How well do first-principles methods describe C12H28N12O2 (P-1)?

Volume: lab: 8.55 Å³/atom (173 K, diffraction) | calculated: r²SCAN+rVV10 8.06 Å³/atom